DFT results

compound, symmetry, case, theory, result, lab value
alpha-NiS, P6₃/mmc, biaxially strained by +1.2% in the (0001) plane, DFT (PBE), a-axis length 3.492 Å; c 5.136 Å; density ρ 5.556 g/cm^3; mean nearest-neighbour (NN) spacing 2.390 Å; shortest S nearest-neighbour distance 2.390 Å; longest S bond length in the first coordination shell 2.390 Å, "unstrained NiS (NiAs type, P63/mmc): density 5.5 g/cm³; unstrained NiS (β, hexagonal, P63/mmc): a = 9.62 Å"
inverse trirutile Fe₂O₆Te, -, ferromagnetically ordered, DFT (PBEsol), a-axis length 4.429 Å; c 8.976 Å; density ρ 6.324 g/cm^3; mean nearest-neighbour (NN) spacing 1.896 Å, "Fe2O6Te (P42/mnm): a = 4.601, c = 9.087 Å (diffraction)"
δ-Sb₂Te, -, -, DFT-LDA, a-axis length 4.290 Å; c 17.08 Å; density ρ 6.791 g/cm^3; mean nearest-neighbour (NN) spacing 2.978 Å, "a = 4.272, c = 17.633 Å"
vacancy-ordered double perovskite Cs2SnCl6, Fm-3m, -, r2SCAN meta-GGA, a-axis length 10.46 Å; density ρ 3.470 g/cm^3; mean nearest-neighbour (NN) spacing 2.731 Å; shortest Cl nearest-neighbour distance 2.454 Å; longest Cl bond length in the first coordination shell 2.454 Å, "a = 10.372 Å (cubic vacancy-ordered perovskite, powder XRD)"
BGaIn₂N₄, Cm, pressure: 4 GPa, DFT (PBE), a-axis length 11.87 Å; b lattice parameter 3.264 Å; c 5.522 Å; density ρ 6.330 g/cm^3; mean nearest-neighbour (NN) spacing 1.798 Å, -
AsGaInSb, P3m1, biaxially strained by -0.5% in the (0001) plane, DFT (PBE), a-axis length 4.349 Å; c 7.281 Å; density ρ 5.308 g/cm^3; mean nearest-neighbour (NN) spacing 2.650 Å; shortest Sb nearest-neighbour distance 2.698 Å; longest Sb bond length in the first coordination shell 2.775 Å, -
B82 InNi₂, -, pressure: 3 GPa, r2SCAN meta-GGA, a-axis length 4.244 Å; c 5.154 Å; density ρ 9.593 g/cm^3; mean nearest-neighbour (NN) spacing 2.492 Å; shortest Ni nearest-neighbour distance 2.450 Å; longest Ni bond length in the first coordination shell 2.768 Å, "InNi2 (P63/mmc) at ambient pressure: a = 4.189, c = 5.123 Å (diffraction)"
NbS₃SeW, P3m1, biaxially strained by -1.5% in the (0001) plane, rev-vdW-DF2, a-axis length 3.231 Å; c 12.42 Å; density ρ 6.682 g/cm^3; mean nearest-neighbour (NN) spacing 2.457 Å; shortest Se nearest-neighbour distance 2.541 Å; longest Se bond length in the first coordination shell 2.541 Å, -
C₅Ge₃Hf₂Si₆, P3m1, -, DFT (PBE), a-axis length 3.266 Å; c 25.41 Å; density ρ 5.685 g/cm^3; mean nearest-neighbour (NN) spacing 2.058 Å, -
Co₂Ni₂Pd, R-3m, pressure: 10 GPa, DFT (PBEsol), a-axis length 2.507 Å; c 30.25 Å; density ρ 10.34 g/cm^3; mean nearest-neighbour (NN) spacing 2.417 Å; shortest Ni nearest-neighbour distance 2.395 Å; longest Ni bond length in the first coordination shell 2.507 Å, -
AlAs₃Ga₅P₃, Pm, -, DFT (PBE), "a-axis length 5.614 Å; b lattice parameter 3.979 Å; c 11.94 Å; density ρ 4.318 g/cm^3; mean nearest-neighbour (NN) spacing 2.408 Å; ∠(a, c) of the conventional cell 90.00 degrees", -
AlGa₂InO₆, Cm, -, DFT (PBEsol), "a-axis length 12.51 Å; b lattice parameter 3.112 Å; c 5.874 Å; density ρ 5.613 g/cm^3; mean nearest-neighbour (NN) spacing 1.857 Å; ∠(a, c) of the conventional cell 102.6 degrees", -